DFT results

r2SCAN+U predicts that monoclinic NbVO4 (space group C2/m) has a site magnetic moment (max.) of 1.47 Bohr magnetons, a saturation magnetisation μ_0M_s of 0.00 T and a lowest energy among non-FM spin configurations, referenced to FM of -7 meV per magnetic atom. r2SCAN+rVV10 gives tetragonal ScZr2In (space group I4/mmm) a site magnetic moment (max.) of 0.26 Bohr magnetons, a saturation magnetisation μ_0M_s of 0.00 T, an absolute DOS spin polarization at EF of 0.00 % and a lowest energy among non-FM spin configurations, referenced to FM of -14 meV per magnetic atom. r2SCAN+U predicts that tetragonal LiNiNbO4 (space group P4_122) has a site magnetic moment (max.) of 1.68 Bohr magnetons, a saturation magnetisation μ_0M_s of 0.00 T and a lowest energy among non-FM spin configurations, referenced to FM of -2 meV per magnetic atom. r2SCAN+rVV10 predicts that orthorhombic CrPt5 (space group Cmmm) has a site magnetic moment (max.) of 2.95 Bohr magnetons, a saturation magnetisation μ_0M_s of 0.00 T, an absolute DOS spin polarization at EF of 0.00 % and a lowest energy among non-FM spin configurations, referenced to FM of -24 meV per magnetic atom. r2SCAN+U predicts that monoclinic Cr2O3(PO4) (space group P2_1) has a site magnetic moment (max.) of 2.32 Bohr magnetons, a saturation magnetisation μ_0M_s of 0.26 T and a lowest energy among non-FM spin configurations, referenced to FM of 1 meV per magnetic atom. r²SCAN gives ε-iron monosilicide (space group P2_13) (remark: the magnetic order is undecided) a site magnetic moment (max.) of 1.50 Bohr magnetons, a saturation magnetisation μ_0M_s of 0.00 T, an absolute DOS spin polarization at EF of 0.00 % and a lowest energy among non-FM spin configurations, referenced to FM of -2 meV per magnetic atom. When FeSi (phase not stated) is measured, the saturation moment per atom is 0.1 μB (5 K, disordered alloy, per Fe atom, magnetisation measurements). r²SCAN predicts that MnFe5Al6 (space group C2/m) has a site magnetic moment (max.) of 3.23 Bohr magnetons, a saturation magnetisation μ_0M_s of 0.00 T, an absolute DOS spin polarization at EF of 0.00 % and a lowest energy among non-FM spin configurations, referenced to FM of -65 meV per magnetic atom. r2SCAN+U gives rhombohedral NiMn2V3(PO4)6 (space group R3) a site magnetic moment (max.) of 4.34 Bohr magnetons, a saturation magnetisation μ_0M_s of 0.08 T and a lowest energy among non-FM spin configurations, referenced to FM of -2 meV per magnetic atom. r²SCAN gives L21 Cu2MnIn a site magnetic moment (max.) of 3.98 Bohr magnetons, a saturation magnetisation μ_0M_s of 0.80 T, an absolute DOS spin polarization at EF of 23 % and a lowest energy among non-FM spin configurations, referenced to FM of 54 meV per magnetic atom. Experimentally, it has a saturation magnetisation of 0.77 T (0 K). r²SCAN predicts that orthorhombic TcSb2 (space group Pnnm) has a site magnetic moment (max.) of 0.79 Bohr magnetons, a saturation magnetisation μ_0M_s of 0.17 T, an absolute DOS spin polarization at EF of 65 % and a lowest energy among non-FM spin configurations, referenced to FM of 43 meV per magnetic atom. r²SCAN gives cubic nickel orthotitanate (Ni2TiO4) (space group Fd-3m) (remark: the magnetic order is undecided) a site magnetic moment (max.) of 1.63 Bohr magnetons, a saturation magnetisation μ_0M_s of 0.65 T and a lowest energy among non-FM spin configurations, referenced to FM of 0.0 meV per magnetic atom. r2SCAN+U gives Sr2CuAs2O8 (space group C2/m) (remark: the magnetic order is undecided) a site magnetic moment (max.) of 0.69 Bohr magnetons, a saturation magnetisation μ_0M_s of 0.07 T and a lowest energy among non-FM spin configurations, referenced to FM of 0.0 meV per magnetic atom. r²SCAN gives FeCoSi2 (space group P21) a site magnetic moment (max.) of 0.74 Bohr magnetons, a saturation magnetisation μ_0M_s of 0.28 T, an absolute DOS spin polarization at EF of 43 % and a lowest energy among non-FM spin configurations, referenced to FM of 24 meV per magnetic atom. r²SCAN gives trigonal ordered Hf0.5Zr1.5C (space group P-3m1) a site magnetic moment (max.) of 0.06 Bohr magnetons, a saturation magnetisation μ_0M_s of 0.00 T, an absolute DOS spin polarization at EF of 0.00 % and a lowest energy among non-FM spin configurations, referenced to FM of -5 meV per magnetic atom. r²SCAN gives orthorhombic Sr2RhO3 (space group Immm) a site magnetic moment (max.) of 0.44 Bohr magnetons, a saturation magnetisation μ_0M_s of 0.00 T and a lowest energy among non-FM spin configurations, referenced to FM of -10 meV per magnetic atom. r²SCAN predicts that rhombohedral MnNi4Al3 (space group R-3m) (remark: the magnetic order is undecided) has a site magnetic moment (max.) of 3.63 Bohr magnetons, a saturation magnetisation μ_0M_s of 0.00 T, an absolute DOS spin polarization at EF of 0.00 % and a lowest energy among non-FM spin configurations, referenced to FM of -4 meV per magnetic atom. r²SCAN gives orthorhombic KGd2CuS4 (space group Cmcm) a site magnetic moment (max.) of 6.95 Bohr magnetons, a saturation magnetisation μ_0M_s of 0.00 T and a lowest energy among non-FM spin configurations, referenced to FM of -4 meV per magnetic atom. r²SCAN gives hexagonal MgNi3Si2 (space group P6/mmm) (remark: the magnetic order is undecided) a site magnetic moment (max.) of 0.08 Bohr magnetons, a saturation magnetisation μ_0M_s of 0.03 T, an absolute DOS spin polarization at EF of 19 % and a lowest energy among non-FM spin configurations, referenced to FM of 1 meV per magnetic atom. r²SCAN predicts that layered perovskite Sr2MoO4 (space group I4/mmm) has a site magnetic moment (max.) of 0.85 Bohr magnetons, a saturation magnetisation μ_0M_s of 0.00 T, an absolute DOS spin polarization at EF of 0.00 % and a lowest energy among non-FM spin configurations, referenced to FM of -72 meV per magnetic atom. r²SCAN predicts that hexagonal Y5Ga3 (space group P6_3/mcm) has a site magnetic moment (max.) of 0.08 Bohr magnetons, a saturation magnetisation μ_0M_s of 0.05 T and an absolute DOS spin polarization at EF of 1 %. r²SCAN gives trigonal Sc6HO (space group P-31c) (remark: the magnetic order is undecided) a site magnetic moment (max.) of 0.20 Bohr magnetons, a saturation magnetisation μ_0M_s of 0.00 T, an absolute DOS spin polarization at EF of 0.00 % and a lowest energy among non-FM spin configurations, referenced to FM of 0.0 meV per magnetic atom. r²SCAN predicts that Mn3Ni (space group P63/mmc) has a site magnetic moment (max.) of 3.70 Bohr magnetons, a saturation magnetisation μ_0M_s of 0.80 T, an absolute DOS spin polarization at EF of 39 % and a lowest energy among non-FM spin configurations, referenced to FM of -199 meV per magnetic atom. r²SCAN gives Mn3FeRh2As3 (space group Amm2) a site magnetic moment (max.) of 3.99 Bohr magnetons, a saturation magnetisation μ_0M_s of 0.81 T, an absolute DOS spin polarization at EF of 12 % and a lowest energy among non-FM spin configurations, referenced to FM of -5 meV per magnetic atom. r²SCAN predicts that triclinic Ca4ReN4 (space group P-1) has a site magnetic moment (max.) of 0.16 Bohr magnetons, a saturation magnetisation μ_0M_s of 0.00 T and a lowest energy among non-FM spin configurations, referenced to FM of -24 meV per magnetic atom. r²SCAN predicts that rhombohedral Sc7NCl12 (space group R-3) has a site magnetic moment (max.) of 0.30 Bohr magnetons, a saturation magnetisation μ_0M_s of 0.00 T, an absolute DOS spin polarization at EF of 68 % and a lowest energy among non-FM spin configurations, referenced to FM of 19 meV per magnetic atom. r²SCAN predicts that tetragonal Zr2Co2In (space group P4/mbm) has a site magnetic moment (max.) of 1.41 Bohr magnetons, a saturation magnetisation μ_0M_s of 0.00 T, an absolute DOS spin polarization at EF of 0.00 % and a lowest energy among non-FM spin configurations, referenced to FM of -30 meV per magnetic atom. r²SCAN gives orthorhombic HfRhPd4 (space group Cmmm) (remark: the magnetic order is undecided) a site magnetic moment (max.) of 0.30 Bohr magnetons, a saturation magnetisation μ_0M_s of 0.00 T, an absolute DOS spin polarization at EF of 0.00 % and a lowest energy among non-FM spin configurations, referenced to FM of -2 meV per magnetic atom. r²SCAN predicts that orthorhombic Ni13Zn3 (space group Amm2) has a site magnetic moment (max.) of 0.78 Bohr magnetons, a saturation magnetisation μ_0M_s of 0.48 T, an absolute DOS spin polarization at EF of 67 % and a lowest energy among non-FM spin configurations, referenced to FM of 49 meV per magnetic atom. r²SCAN predicts that monoclinic Sr3Ir2O7 (space group P2/c) has a site magnetic moment (max.) of 0.35 Bohr magnetons, a saturation magnetisation μ_0M_s of 0.00 T and a lowest energy among non-FM spin configurations, referenced to FM of -3 meV per magnetic atom. Experiment gives Sr3Ir2O7 (tetragonal Ruddlesden-Popper n=2, Ccce) an ordered moment of 0.52 μB (for Ir, neutron diffraction). r2SCAN+rVV10 predicts that BaCaZn (space group P4/nmm) (remark: the magnetic order is undecided) has a site magnetic moment (max.) of 0.06 Bohr magnetons, a saturation magnetisation μ_0M_s of 0.01 T, an absolute DOS spin polarization at EF of 8 % and a lowest energy among non-FM spin configurations, referenced to FM of 1 meV per magnetic atom. r²SCAN gives tetragonal Nb2MnB2 (space group P4/mbm) a site magnetic moment (max.) of 2.33 Bohr magnetons, a saturation magnetisation μ_0M_s of 0.00 T, an absolute DOS spin polarization at EF of 0.00 % and a lowest energy among non-FM spin configurations, referenced to FM of -14 meV per magnetic atom. r²SCAN gives orthorhombic CoPd2 (space group Immm) a site magnetic moment (max.) of 2.28 Bohr magnetons, a saturation magnetisation μ_0M_s of 0.77 T, an absolute DOS spin polarization at EF of 59 % and a lowest energy among non-FM spin configurations, referenced to FM of 114 meV per magnetic atom.